First-principles data

trigonal Ni2Co5Si2Ge2 [P3m1], +2% uniaxial deformation along [11-20]
functional: MACE-MPA-0 (machine-learned potential)
volume: 11.9 Å³/atom

tetragonal intermetallic BaSr2Ca3 [P4/mmm], biaxially strained by -1% in the (100) plane
functional: r²SCAN+D3(BJ)
volume: 49.9 Å³/atom

trigonal RbTlAg2Te2 (rubidium thallium silver telluride) [P-3m1]
functional: PET-MAD-S 1.6 (machine-learned potential)
volume: 32.3 Å³/atom

tetragonal Ni7SiAs2 [I4/mmm]
functional: r2SCAN meta-GGA
volume: 12.1 Å³/atom

monoclinic LiNaK4B2P4 [Cm], P = 2 GPa
functional: PET-OMAD-S (machine-learned potential)
volume: 23.3 Å³/atom

tetragonal Be3Hg2S4Se [I-4m2]
functional: DFT (PBEsol)
volume: 18.7 Å³/atom

NiTiGe half-Heusler
functional: SCAN
volume: 14.6 Å³/atom

trigonal Zn6S5Se [P31m]
functional: DFT (PBEsol)
volume: 19.7 Å³/atom

tetragonal CaTiO3 [I4/mcm], +0.75% uniaxial strain along [110]
functional: rigid-ion Morse (force field)
volume: 11.3 Å³/atom
observed: unstrained CaTiO3 (I4/mcm): volume = 11.76 Å³/atom (298 K, diffraction)

cubic intermetallic IrAl2 [Fm-3m]
functional: r2SCAN meta-GGA
volume: 16.7 Å³/atom

ScInO3 [P2/m]
functional: MACE-MPA-0 (machine-learned potential)
volume: 20.8 Å³/atom

tetragonal Zr2Si (zirconium silicide) [I4/mcm]
functional: r2SCAN meta-GGA
volume: 19.4 Å³/atom
observed: volume = 19.29 Å³/atom (diffraction)